Computed values

With MACE-MPA-0 (machine-learned potential), we obtain for orthorhombic Ni6Al5Pb in Cmmm a wavenumber of the lowest-lying optical phonon at the Brillouin zone centre (negative if imaginary) of 60.26 1/cm.
With M06-SX, we obtain for B2 strontium telluride (pressurized to 1 GPa) a calculated minimum direct band gap of 1.029 eV, a harmonic mean of the directional hole effective masses of 0.268 m₀ and a median optical transition energy E_med of 5.545 eV. In experiments on SrTe (Fm-3m) at ambient pressure, the smallest direct gap is 3.6 eV (optical spectroscopy).
With r2SCAN meta-GGA, we obtain for cubic IrRuZnGa in F-43m a unit cell dimension a of 6.010 Å, a volumetric mass density of 13.11 g/cm^3, a mean NN distance of 2.603 Å, a minimum distance from Ga to its nearest neighbors of 2.603 Å and a longest Ga–neighbour distance in the first coordination sphere of 2.603 Å.
Calculations on rhombohedral ordered Li0.5K0.5PbCl3 in R3 with GGA-PBEsol yield a formation energy per atom of -1.5 eV atom⁻¹.
Calculations on hexagonal U3RuRh2Sn3 in P-6 with BEEF-vdW yield a D(E) averaged from about 0.2 eV below to about 0.2 eV above EF of 1.440 states/eV per atom, a spin polarization near the Fermi level of 70.53 % and a max. atomic spin moment ms of 2.155 μB.
With GGA-PBEsol, we obtain for trigonal HgZn5S5Se in P3m1 (remark: without LO-TO splitting) a maximum zone-center phonon frequency (no LO-TO splitting) of 339 1/cm.
With HSE06 hybrid DFT, we obtain for hexagonal VCrCo6 in P-6m2 a calculated bandgap energy of 0.0 eV.
With r2SCAN meta-GGA, we obtain for tetragonal Al3NiCu2 in P4mm an average volume per atom of 13 Å³ per atom.
Calculations on tetragonal Co2CuAl in P4/mmm with mBEEF yield a D(E) averaged from about 0.2 eV below to about 0.2 eV above EF of 0.348 states/eV per atom, a mean carrier speed at the Fermi energy of 4.433 10⁵ m/s, a spin polarization near the Fermi level of 14.60 % and a max. atomic spin moment ms of 1.178 μB.
Calculations on monoclinic Pb2HgS2Cl2 in C2/m with HSE06 hybrid DFT yield an average volume per atom of 32 Å³ per atom.
Calculations on rhombohedral Zn2HfGeO6 in R3 with SevenNet-0 (machine-learned potential) yield an arithmetic mean of the Voigt and Reuss shear moduli of 66.38 GPa, an isotropic Young's modulus in the Voigt–Reuss–Hill (VRH) scheme of 177.3 GPa, a C11 of 291.0 GPa, a C12 of 165.4 GPa, a C13 of 118.7 GPa and a C33 of 248.1 GPa.
Calculations on trigonal ordered In0.25Al0.75As0.5P0.5 in P3m1 with r2SCAN meta-GGA yield a formation energy per atom of -0.6 eV atom⁻¹.
With GGA-PBEsol, we obtain for orthorhombic ordered Zr0.5Ti0.5Si in Pmm2 (pressurized to 6 GPa) a D(E) averaged from about 0.4 eV below to about 0.4 eV above EF of 0.535 states/eV per atom.
With rVV10, we obtain for tetragonal MgPd5Sn in P4/mmm an average volume per atom of 18 Å³ per atom.
With PET-MAD-S 1.6 (machine-learned potential), we obtain for gamma-tellurium dioxide (uniaxial strain ∥ [001]: +1%) a strain energy per atom of 0.182 meV per atom and a σ (uniaxial, tension positive) of 0.371 GPa.
With LDA+U, we obtain for tetragonal Ag2MnCl4 in I-4 a magnetization M of 0.7 μB/atom.